First-principles data

At the HSE06 level, trigonal Ru₇Rh₂Ni (#156) (-4.5% biaxial strain in the (0001) plane) shows a cell volume per atom of 12.2 Å3/atom. According to LAK, tetragonal Sr₃Sc₂O₇ (#139) has a cell volume per atom of 14.9 Å3/atom. According to PET-OMat-S (machine-learned potential), tetragonal ZrGeSi₄N₈ (#82) has a cell volume per atom of 11.0 Å3/atom. At the LC-ωPBE level, tetragonal RbLiHgTe₂ (#119) shows a cell volume per atom of 31.4 Å3/atom. According to PBEsol, trigonal strontium metatantalate (SrTa₂O₆) (#162) (+1.2% biaxial strain in the (10-10) plane) has a cell volume per atom of 14.5 Å3/atom. As measured, unstrained SrTa2O6 (Pnma) has a volume of 13.12 Å³/atom (diffraction). At the PBEsol level, tetragonal HfZrAg (#129) shows a cell volume per atom of 20.2 Å3/atom. According to SevenNet-0 (machine-learned potential), orthorhombic SiGe₂ (#20) has a cell volume per atom of 21.2 Å3/atom. At the PBEsol level, monoclinic BaNb₃O₈ (#12) shows a cell volume per atom of 17.3 Å3/atom.